First-principles data

At the AK13 level, In5Ga2P7 (space group I-4m2) shows an electron effective mass of 0.16 m_e.
According to r²SCAN, rhombohedral TaLaCa2O6 (space group R-3, no. 148) (remark: without LO-TO splitting) has an ω_max(Γ) of 764 cm⁻¹.
At the r²SCAN level, hexagonal BeNaAs (space group P6_3/mmc, no. 194) shows a volume per atom of 18.7 Å^3/atom. Measurements on it find a volume of 18.85 Å³/atom (diffraction).
According to TM, AgIn2SbTe2 (space group I-4m2) has an enthalpy of formation of -0.11 eV atom⁻¹.